With r2SCAN+rVV10, we obtain for Sb₂B₄O₈(C₂O₄) (P2₁/c) a computed minimum direct energy gap of 3.76 eV.

With r2SCAN+U, we obtain for Na₆Mn₃Si₂O₁₀ (P1) a computed minimum direct energy gap of 1.79 eV.

With r2SCAN+U+rVV10, we obtain for Bi₂CoO₅ (P1) a computed minimum direct energy gap of 1.03 eV.

With DFT-HSE06, we obtain for Dy2MgS4 (Pbam) (remark: 4f levels left out) a computed minimum direct energy gap of 1.95 eV.

Calculations on LaSi₃As₅ (P2₁) with r2SCAN+rVV10 yield a computed minimum direct energy gap of 0.44 eV.

With DFT-HSE06, we obtain for CO₂ (Pa-3) a computed minimum direct energy gap of 8.73 eV.

With r2SCAN+U, we obtain for Ti₂GeO₅ (P-3) a computed minimum direct energy gap of 1.53 eV.

With r2SCAN0, we obtain for Li₃AlF₆ (Pm-3n) a computed minimum direct energy gap of 10.99 eV and a D_calc of 2.51 g/cm3.

Calculations on MgBe(SeO₄)₂ (P-4) with DFT-HSE06 yield a computed minimum direct energy gap of 6.34 eV.

Calculations on Cu₄TaO₄ (C222₁) with DFT-r2SCAN yield a computed minimum direct energy gap of 0.56 eV.

Calculations on Cs₂AgVS₄ (Fddd) with DFT-HSE06 yield a computed minimum direct energy gap of 2.65 eV, a D_calc of 3.55 g/cm3 and an energy relative to competing phases of -34 meV/atom.

With DFT-HSE06, we obtain for AgGeBr3 (P1) a computed minimum direct energy gap of 3.06 eV.

With DFT-HSE06, we obtain for InOsO₄ (P2₁2₁2) a computed minimum direct energy gap of 1.55 eV.

With DFT-HSE06, we obtain for Si₃As₁₆ (I-42d) a computed minimum direct energy gap of 2.60 eV.

With r2SCAN+U, we obtain for LaMnHfO5 (Pbam) a computed minimum direct energy gap of 2.16 eV.

Calculations on Li₂Lu₃HfTa₂O₁₁N (P1) with DFT-r2SCAN yield a computed minimum direct energy gap of 3.88 eV.

Calculations on NaCu(SO₄)F (C2/c) with DFT-HSE06 yield a computed minimum direct energy gap of 4.38 eV.

With DFT-HSE06, we obtain for AlSbO4 (R32) a computed minimum direct energy gap of 3.72 eV.

Calculations on CsTlGe₂Te₃ (P2₁3) with DFT-HSE06 yield a computed minimum direct energy gap of 1.79 eV and a computed band gap in the presence of spin-orbit coupling of 1.39 eV.

Calculations on SiO2 (I-43m) with DFT-HSE06 yield a computed minimum direct energy gap of 7.69 eV. In experiments on SiO2 (P42/mnm), the optical gap is 8.75 eV (single crystal, 290 K, optical absorption threshold).

Calculations on HgReCl₆ (R-3) with DFT-HSE06 yield a computed minimum direct energy gap of 1.88 eV.

Calculations on RaSnWO₆ (P2₁/m) with DFT-r2SCAN yield a computed minimum direct energy gap of 3.14 eV.

With DFT-HSE06, we obtain for LiSiPS (Pca2₁) a computed minimum direct energy gap of 3.53 eV.

Calculations on CaY₂Te₄ (P2/m) with DFT-HSE06 yield a computed minimum direct energy gap of 1.22 eV.

With r2SCAN+rVV10, we obtain for MoSbS₄ (P2₁/c) a computed minimum direct energy gap of 1.49 eV.

Calculations on YNi₂F₇ (Pnma) with r2SCAN+U yield a computed minimum direct energy gap of 5.13 eV.

With DFT-HSE06, we obtain for LiAlW₂N₄ (P-3m1) a computed minimum direct energy gap of 1.35 eV.

With DFT-HSE06, we obtain for CsAu (I41/acd) a computed minimum direct energy gap of 1.26 eV and a computed band gap in the presence of spin-orbit coupling of 1.16 eV. When CsAu (Pm-3m) is measured, the optical gap is 2.6 eV (optical absorption).

With DFT-HSE06, we obtain for IrO(OH) (Pmn2₁) a computed minimum direct energy gap of 3.48 eV.

Calculations on InNb3O6 (Pnma) with DFT-r2SCAN yield a computed minimum direct energy gap of 0.09 eV.

With DFT-r2SCAN, we obtain for Cs₅Au₅HgBi₄ (P2/m) a computed minimum direct energy gap of 1.43 eV.

Calculations on Ag₂Cu(SO₄)F₂ (Cm) with DFT-HSE06 yield a computed minimum direct energy gap of 3.53 eV.